Compound & Symmetry & Case & Method & Remark & Result & experiment \\
\hline
pyrite-type GeO$_2$ & - & - & WC & - & volume 9 Å³/atom & GeO2 (P42/mnm): volume 9.26 Å³/atom (diffraction) \\
VS$_2$ & R$\bar{3}$m, rhombohedral & - & r²SCAN+rVV10 & - & crystallographic density D$_x$ 3.530 g/cm3; avg. NN distance r$_{NN}$ 2.356 Å; lattice parameter a 3.243 Å; lattice parameter c 17.83 Å; average V-site bond length (6 nearest neighbors) 2.356 Å & - \\
Ga$_3$AlSb$_2$P$_2$ & Cmm2, orthorhombic & - & GGA-PBEsol & doubtful: the gap is so narrow that the bands may be inverted & hole effective mass m$_h$* harmonically averaged over directions 0.114 mₑ & - \\
Pt7Ag & Fm-3m & - & MS2 & doubtful: it includes the strain energy of another functional's geometry & formation energy from the elements 0.0 eV per atom & - \\
HgAlSeI & P3m1 & on the lattice of HgAlTeI & HSE & - & avg. NN distance r$_{NN}$ 2.911 Å; average Se-site bond length (3 nearest neighbors) 2.574 Å & - \\
BeCdGe$_2$P$_4$ & I$\bar{4}$, tetragonal & - & LDA & - & volume 19 Å³/atom & - \\
AlPS$_2$Se$_2$ & C2, monoclinic & - & GGA-PBEsol & - & static dielectric constant 9 & - \\
SrCa$_2$O$_3$ & P$\bar{3}$m1, trigonal & at 6 GPa & r²SCAN & - & lattice parameter a 3.425 Å; lattice parameter c 8.419 Å; crystallographic density D$_x$ 4.189 g/cm3; avg. NN distance r$_{NN}$ 2.408 Å; shortest O–X distance (X in the first shell) 2.391 Å; longest O bond length in the first coordination shell 2.495 Å & - \\